At the DFT (r2SCAN) level, Zr2MnTi3Nb3Au3 (space group Cmm2, no. 35) shows a volume of 18 Å³ per atom.
According to HSE06+D3(BJ), SiO2 (space group Ibam) (at 6 GPa) has a volume of 11 Å³ per atom. When SiO2 (P3221) at ambient pressure is measured, the volume is 13.03 Å³/atom (diffraction).
According to OFR2, Be5Co (space group F-43m, no. 216) has a volume of 8 Å³ per atom.
According to GAM, WZr2TiN4 (space group Pmm2) has a volume of 11 Å³ per atom.